| Compound | Symmetry | Case | experiment | Functional | Remark | Result |
|---|---|---|---|---|---|---|
| Hg₂Mg₂OF₆ | Fd3̄m, No. 227 | - | - | r2SCAN | - | C11 164 GPa; C12 82.5 GPa; C44 38.0 GPa |
| MgNiCuZn | F-43m | - | - | r2SCAN | - | reflectance at 450 nm 50 %; reflectance at 550 nm 50 %; reflectance at 633 nm 55 %; reflectance at 650 nm 60 % |
| Ti₂HfS₆ | P3̄1m, No. 162 | - | - | r2SCAN+rVV10 | - | electron mass m* in the basal (ab) plane 0.58 m_0; electron effective mass me* along the c direction 1.6 m_0 |
| Fe₂P₃O₁₂ | R3̄c, No. 167 | - | - | r2SCAN+U | - | C11 148 GPa; C12 83.0 GPa; C13 71.7 GPa; C33 82.1 GPa; C44 51.2 GPa; C14 -9.9 GPa |
| Al₅NiZr₂ | Pbam, No. 55 | - | - | r2SCAN | - | CIE 1976 lightness 76; CIELAB a* (+ red, − green) 1; b* 1; CIELAB chroma C* 1 |
| PtLiF₅ | C2/c, No. 15 | - | - | r2SCAN | - | average volume per atom 13.4 Å³ per atom |
| Pt₄Ni₇Nb | P1̄, No. 2 | - | - | r2SCAN | - | resistivity × MFP, worst axis 14.6 ×10⁻¹⁶ Ω m²; transport spin polarization Pt 19 % |
| CaSc | P4/nmm | - | - | r2SCAN | - | resistivity × MFP, worst axis 72.0 ×10⁻¹⁶ Ω m²; transport spin polarization Pt -46 % |
| TeCl₄ | C2/c, No. 15 | - | volume 30.23 Å³/atom (diffraction) | r2SCAN+rVV10 | - | average volume per atom 29.2 Å³ per atom |
| ZrNbAu2Ge4 | P4mm | - | - | r2SCAN | - | σ_abs/V for a small spherical nanoparticle in water at λ = 400–700 nm 11 μm²/μm³; σ_abs/V for a small spherical nanoparticle in water at λ = 700–1350 nm 3.0 μm²/μm³ |
| ScSeS | P2₁, No. 4 | - | - | r2SCAN | - | principal component of the electric field gradient at the sulfur site 0.74 ×10²¹ V/m²; quadrupole asymmetry parameter for sulfur 0.55; S NQCC (absolute value) 1.24 MHz; max. NQR freq. (S) 0.653 MHz |
| Lu(ClO₄)₃·3H₂O | P1̄, No. 2 | - | - | r2SCAN+rVV10 | - | me* (16° from [111̄]) 0.58 m_0; me* (22° from [11̄0]) 0.64 m_0; me* (14° from [101]) 0.76 m_0 |
| PdAlCrO6 | P42nm | - | - | r2SCAN | - | antiferromagnetic-to-paramagnetic transition temperature 14 K; T_MFA 25 K; Weiss constant θ -5.5 K; width of the magnon spectrum 30 meV; highest magnon speed 3.9 km s⁻¹; minimum spin-wave velocity 2.9 km s⁻¹ |
| SnEu₂O₄ | Pbam, No. 55 | 151Eu Mössbauer spectrum | - | r2SCAN | - | Eu Mössbauer isomer shift with respect to EuF₃ -9.6 mm/s; electric quadrupole interaction parameter eQV_zz for europium -21.95 mm/s; principal component of the electric field gradient at the europium site -17.5 ×10²¹ V/m²; quadrupole asymmetry parameter for europium 0.04 |
| PaCe₂K₃Se₆ | C2/m, No. 12 | - | - | r2SCAN+rVV10 | - | closest Pa–Se contact distance 2.93 angstrom; closest Ce–Se contact distance 3.01 angstrom; closest K–Se contact distance 3.27 angstrom |
| NpPdBa₂S₆ | C2/m, No. 12 | - | - | r2SCAN+rVV10 | - | electron occupation of the 5p subshell per barium atom 6.0; Ba 5p-band center vs. VBM (occupied states) -12.72 eV; electron occupation of the 4d subshell per palladium atom 8.6; Pd 4d-band center vs. VBM (occupied states) -4.31 eV; electron occupation of the 6d subshell per neptunium atom 2.7; electron occupation of the 5f subshell per neptunium atom 4.0 |
| AuCsCl₂ | P6₃/mmc, No. 194 | - | - | r2SCAN+rVV10 | - | electron effective mass m* 0.84 m_0 |
| Sn₄Pt₃Rh | P2/m, No. 10 | - | - | r2SCAN | - | formation energy -0.58 eV per atom |
| C₁₆H₈O₈Th | C2/c, No. 15 | - | - | r2SCAN+rVV10 | - | shear modulus 9.2 GPa; Young's modulus (Y) 24.7 GPa; transverse contraction ratio 0.34; density 2.15 g cm⁻³; bulk modulus of elasticity 18.0 GPa; universal anisotropy factor AU 22 |
| C₆H₂N₃Cl₃ | P2₁, No. 4 | - | - | r2SCAN+rVV10 | - | electron occupation of the 2p subshell per carbon atom 2.6; C 2p-band center vs. VBM (occupied states) -5.46 eV; electron occupation of the 1s subshell per hydrogen atom 0.7; H 1s-band center vs. VBM (occupied states) -6.14 eV; electron occupation of the 2p subshell per nitrogen atom 3.0; N 2p-band center vs. VBM (occupied states) -5.67 eV |
| La2In3Si2 | C2/m | - | - | r2SCAN | - | electron occupation of the 5p subshell per indium atom 1.8; centre of gravity of the occupied In 5p states with respect to the Fermi energy -2.93 eV; electron occupation of the 3p subshell per silicon atom 2.7; centre of gravity of the occupied Si 3p states with respect to the Fermi energy -2.93 eV |
| ordered Zr₀.₅Ti₀.₅B₂ | Immm, No. 71 | - | - | r2SCAN | - | Fermi-level DOS projected onto Zr 4d orbitals (per eV per Zr atom) 0.17; Fermi-level DOS projected onto Ti 3d orbitals (per eV per Ti atom) 0.33; Fermi-level DOS projected onto B 2p orbitals (per eV per B atom) 0.030 |
| V₂NbAg₂S₆ | P1̄, No. 2 | - | - | r2SCAN | - | electron effective mass m* 2.50 m_0 |
| Co₄ZnCu₃O₁₂ | Im3̄, No. 204 | - | - | r2SCAN+U | One compound that might be among its lowest competing phases, Cu5Co19O32 (structure by analogy, space group R3m, with 56 atoms in its primitive cell), went uncalculated, so the energy above the hull may be too low | E above hull 134 meV per atom |
| Rh₃NdSi₂ | Imma, No. 74 | - | - | r2SCAN | - | g(EF) 0.16 per eV per atom |
| Ti₂PbCaO₆ | Amm2, No. 38 | - | - | r2SCAN | - | average Ca Bader charge 1.63 e; average Pb Bader charge 1.40 e; average Ti Bader charge 2.28 e; average O Bader charge -1.27 e |
| NiZr₆C₄ | Cmcm, No. 63 | - | - | r2SCAN | - | reflectance at 450 nm 43 %; reflectance at 550 nm 43 %; reflectance at 633 nm 43 %; reflectance at 650 nm 43 % |
| Ir₃FeSc₄ | I4/mmm, No. 139 | - | - | r2SCAN | - | Fermi-level DOS projected onto Sc 3d orbitals (per eV per Sc atom) 0.17; Fermi-level DOS projected onto Fe 3d orbitals (per eV per Fe atom) 0.19; Fermi-level DOS projected onto Ir 5d orbitals (per eV per Ir atom) 0.13 |
| antiperovskite AlPr₃C | - | - | - | r2SCAN | metallic, and in good metals electrons carry most of the heat | Pugh's ratio B/G 1.44; longitudinal sound velocity 4.71 km s⁻¹; shear wave velocity 2.83 km s⁻¹; average speed of sound 3.13 km s⁻¹; Debye characteristic temperature 309 K; κph,min 0.64 W/(m·K) |
| AuFeO₄ | I4₁md, No. 109 | - | - | r2SCAN+U shifted to the HSE06 gap | - | n(E ⊥ c) at 589 nm 3.97; refractive index for 589 nm light polarised parallel to the c-axis 4.03 |
| GdSeO₄Cl | C2/m, No. 12 | - | - | HSE06 | - | calculated energy band gap 4.62 eV |
| BaCo4Sn6 | I-42m | 119Sn Mössbauer spectrum | - | r2SCAN | - | average isomer shift relative to CaSnO₃ or SnO₂ 1.97 mm/s |